DFT results

DFT (PBEsol) run on NaZnAs (space group P4/nmm), neutral Zn vacancy, 24-atom cell (remark: doubtful) finished: net spin magnetic moment per cell = 0.201 μB, max. atomic spin moment ms = 0.019 μB
DFT (PBEsol) run on NiFe(11-20) surface (space group No. 166), 6.2 Å slab finished: mean density of states in a window of roughly ±0.2 eV centred on EF = 1.087 states/eV per atom, spin polarization around the Fermi energy = -59.05 %, max. atomic spin moment ms = 2.937 μB
DFT-LDA run on face-centered cubic copper, V_Cu (q = 0), 27-atom host supercell finished: average outward displacement of the defect's nearest neighbors = -0.026 Å, maximum change in position of a host atom = 0.026 Å
DFT (PBEsol) run on Pt3Zn, (111) thin film, t ≈ 9 Å, outermost Zn atoms replaced with Li finished: average distance from each atom to its closest neighbor = 2.687 Å, thickness between the outermost atoms = 7.005 Å, substituent–host NN distance in the slab = 2.745 Å
DFT (r2SCAN) run on In2Ga5P7 (space group No. 44), Pb_In, 1 out of 4 (remark: doubtful: it includes the strain energy of another functional's geometry) finished: substitution energy E_sub = 1.82 eV
PET-MAD-S 1.6 (machine-learned potential) run on ZrSiS (space group P4/nmm), (100) surface, 5.3 Å film finished: γ_surf = 1.88 J/m²
DFT (r2SCAN) run on TaS2 (tantalum(IV) sulfide), two-dimensional crystal finished: work function Φ = 5.19 eV
PBE+D3(BJ) run on HfTiCl8 (space group No. 3) finished: lattice parameter a = 6.050 Å, unit cell dimension b = 7.278 Å, c-axis lattice parameter = 6.198 Å, theoretical density = 3.266 g/cm3, average distance from each atom to its closest neighbor = 2.322 Å, lattice parameter β (conventional cell) = 108.2 degrees
DFT (PBE) run on Ge3Si8P (space group P1), middle pair (remark: doubtful: the cells may differ in a second way, such as a distortion that only some of them made, so their differences needn't come from the stated change) finished: binding energy Eb of the defect pair (negative for attraction) = 0.028 eV
DFT-LDA run on Fe3CoPtNi (space group No. 156), Co_Fe (q = 0) (next to 3 Co, 6 Fe, 3 Ni and 2 Pt), vs. pure elements, 36 atoms/cell finished: E_form = -0.07 eV
hybrid DFT (HSE06) run on Mn2V2O7 (manganese pyrovanadate) (space group No. 12) finished: max. atomic spin moment ms = 3.860 μB [experimental value: Mn2V2O7 (alpha, triclinic, P-1): ordered moment 5.19 μB (single crystal, for Mn, 4 K, single-crystal neutron diffraction refinement)]
PET-MAD-S 1.6 (machine-learned potential) run on Hf3S4(001) surface (space group No. 12), 5.6 Å slab finished: γ_surf = 0.57 J/m²